Computed values

Experiment gives BN (hexagonal, P63/mmc) a highest zone-centre phonon of 1370 cm⁻¹ (Lorentz oscillator parameters from literature infrared data). PET-OMat-S (machine-learned potential) predicts that wurtzite BN (remark: without LO-TO splitting) has a maximum zone-center phonon frequency (no LO-TO splitting) of 1110 cm^-1.
GGA-PBEsol gives cubic IrSn$_{2}$ (#225) (at a pressure of 3 GPa) a minimum optical phonon frequency ω$_{min}$ at the Γ point (imaginary modes negative) of 154.3 cm^-1.
HSE gives monoclinic CaPbZrTiO$_{6}$ (#6) a calculated bandgap of 4.29 eV.
Experiment gives HfCl4 (P2/c) a = 6.327, b = 7.377, c = 6.2 Å (diffraction, on the paper's own axes). Experiment gives unstrained HfCl4 (P2/c) a density of 3.9 g/cm³. PBE+D3(BJ) predicts that monoclinic HfCl$_{4}$ (#13) (ε_[001] = -0.5%, uniaxial) has a lattice constant a of 6.280 Å, a length of lattice vector b of 7.358 Å, a c of 6.145 Å, a theoretical density of 3.951 g/cm3, a ⟨d$_{NN}$⟩ of 2.383 Å and a shortest Cl–X distance (X in the first shell) of 2.317 Å.
GGA-PBEsol gives orthorhombic ordered In$_{0.5}$Al$_{0.5}$As$_{0.25}$Sb$_{0.75}$ (#25) a minimum optical phonon frequency ω$_{min}$ at the Γ point (imaginary modes negative) of 37.14 cm^-1.
GGA-PBEsol gives In2Al4N5P (P3m1) (+0.5% biaxial strain in the (0001) plane) a lattice constant a of 3.369 Å, a c of 16.53 Å, a theoretical density of 4.481 g/cm3, a ⟨d$_{NN}$⟩ of 1.958 Å, a shortest Al–X distance (X in the first shell) of 1.867 Å and a d$_{max}$ from Al to its first coordination shell of 2.017 Å.
GGA-PBEsol gives tetragonal RuNiCuAl (#99) (ε_[001] = -1%, uniaxial) a lattice constant a of 2.927 Å, a c of 5.610 Å, a theoretical density of 8.646 g/cm3, a ⟨d$_{NN}$⟩ of 2.473 Å, a shortest Ru–X distance (X in the first shell) of 2.540 Å and a d$_{max}$ from Ru to its first coordination shell of 2.927 Å.
GFN1-xTB (tight binding) gives monoclinic GeSi$_{5}$ (#12) (under biaxial strain of +2.4% in the (100) plane) a V/N of 23.0 Å3/atom.